With GFN1-xTB (tight binding), we obtain for ordered Al0.5Ga0.5P0.75As0.25 (P3m1, #156) a volume of 22.1 Å³ per atom.
With LDA (VWN), we obtain for Co2TiSc (P4/mmm, #123) a magnetic moment of 0.00 μB per atom.
Calculations on ScSiSe3 (R-3) (+4.5% biaxial strain in the (0001) plane, other dimensions held) with HSE06+D3 yield a calculated smallest direct gap of 2.279 eV, an energy relative to the unstrained cell of 36.10 meV/atom and a mean in-plane stress, positive in tension of 4.852 GPa.
When InPd (Pm-3m) is measured, the formation enthalpy is -122.8 kJ/mol, or -0.6364 eV/atom (powder, 320 K, liquid-tin solution calorimetry). With MACE-MPA-0 (machine-learned potential), we obtain for CsCl-type InPd a formation energy of -0.51 eV per atom.
With DFT-r2SCAN, we obtain for Co2YbO4 (P2/m, #10) (remark: 4f moments left out) a magnetic moment of 0.00 μB per atom.
In experiments on Ti4K2O9 (C2/m) at ambient pressure, the band gap is 3.54 eV (optical absorption edge). With DFT-HSE06, we obtain for Ti4K2O9 (C2/m, #12) (at 16 GPa) a calculated band gap of 5.02 eV.
Calculations on AlInZrV (P4mm, #99) with DFT (LDA) (remark: doubtful) yield a mean Fermi velocity of 2.845 10⁵ m/s.
With DFT-PBEsol, we obtain for WHf2Si3C6 (P3m1, #156) a density of states within about 0.4 eV of the Fermi level of 0.215 states/eV per atom.
Calculations on Sn2TaS3Se3 (P3m1, #156) with DFT (LDA) (remark: doubtful: it includes the strain energy of another functional's geometry) yield a formation energy of -0.56 eV per atom.
With DFT-r2SCAN, we obtain for LaAuPb (P63mc) (+2.25% shear strain between [1-100] and [0001]) a mean distance to the nearest neighbour of 2.985 Å, a shortest distance from Au to its first shell of neighbours of 2.899 Å and a longest distance from Au to its first shell of neighbours of 3.215 Å.
Calculations on CoMo3V4 (P4/mmm, #123) with PET-OMat-S (machine-learned potential) yield a volume of 13.9 Å³ per atom.
Calculations on Ni2USi2 (P4/nmm, #129) with DFT-r2SCAN (remark: doubtful) yield a formation energy of -0.68 eV per atom.